1. cubic Pb2Sm2O7 (Fd-3m): r²SCAN formation enthalpy -2.31 eV atom⁻¹
2. β-AgI (P63mc): r²SCAN (remark: without LO-TO splitting) highest phonon wavenumber at q = 0 (without LO–TO splitting) 116 cm^-1 [measured: AgI (P63mc): highest zone-centre phonon 112 cm⁻¹ (nanostructure, Raman scattering)]
3. orthorhombic CaLa2Bi3 (Immm): r²SCAN+rVV10 formation enthalpy -1.10 eV atom⁻¹
4. orthorhombic yttrium metaborate (Ibam): r²SCAN electronic contribution to the dielectric constant 3.06, frequency of the lowest-lying optic mode at the zone centre 53 cm^-1, highest zone-centre vibrational frequency including the LO shift 1544 cm^-1
5. Mg3Pd4Pb (Im-3m): r²SCAN α_sol (flat surface) 27 %, Q_LSP (−ε′/ε″) at 633 nm 1.46, R(633 nm) 73 %, daylight transmittance at a film thickness of 10 nm 49 %, reflectance difference between polarizations at 633 nm 0 points
6. rhombohedral copper disulfide (R-3m): r²SCAN average volume per atom 17.2 Å^3/atom [measured: CuS2 (P21): volume 15.46 Å³/atom (293 K, diffraction)]
7. cubic In2SiF6 (Fm-3m): r²SCAN ρ 4.11 g/cm3, energy above the convex hull of competing phases 23 meV/atom, crystal binding energy relative to isolated atoms 4.37 eV atom⁻¹
8. hexagonal V12P7 (P-6): PBEsol, quasi-harmonic to first order DFT-PBEsol average linear TEC in the range 300–1000 K 8.4 ×10⁻⁶ K⁻¹, α_L (directional mean, 300 K, PBEsol) 7.4 ×10⁻⁶ K⁻¹, Grüneisen γ (PBEsol, 300 K) 1.65, α_V B_T (300 K, PBEsol) 4.74 MPa/K
9. orthorhombic KTlTe3 (Imm2), gap: own, wavelength: 2000, thickness: 500: r²SCAN+rVV10 computed energy of the absorption threshold above the fundamental gap 0.31 eV, computed Kane energy at the minimum direct band gap 0.15 eV, polarization anisotropy of the absorption onset 0.07 eV, α at λ = 2000 nm 0.00 per μm, theoretical maximum solar cell efficiency for a film 500 nm thick 20.7 %, real refractive index (2000 nm) 4.27
10. HfTc4Ga (Cmmm): the learned potential PET-MAD, at its own relaxed structure and not DFT's V_0 (MLIP-relaxed structure) 15.06 Å^3/atom, MLIP formation energy (MLIP-relaxed structures) -0.435 eV atom⁻¹, ΔE_MLIP vs. competing phases (all phases MLIP-relaxed) -114 meV/atom
11. tetragonal Sc2AuSi2 (I4/mmm), element: Au: PBEsol, harmonic Au RMS thermal displacement per Cartesian direction at 298 K from PBEsol 0.114 Å
12. trigonal Na2ThP2 (P-3m1), temperature: 600, doping: 21: a constant relaxation time in r²SCAN with spin-orbit coupling CRTA Seebeck coefficient α at an n-type doping level of 10²¹ cm⁻³ and 600 K -146 μV K⁻¹, Seebeck coefficient at 600 K and a hole concentration of 10²¹ cm⁻³ in the constant relaxation time approximation 196 μV K⁻¹